First-principles data

Crystal & Symmetry & Case & Functional & V/N [Å3/atom] & measured \\
\hline
MoN & P6$_{3}$/mmc, #194 & +1.6% biaxial strain in the (0001) plane & PET-OMat-S (machine-learned potential) & 10 & unstrained MoN (P63mc): volume = 10.01 Å³/atom (diffraction) \\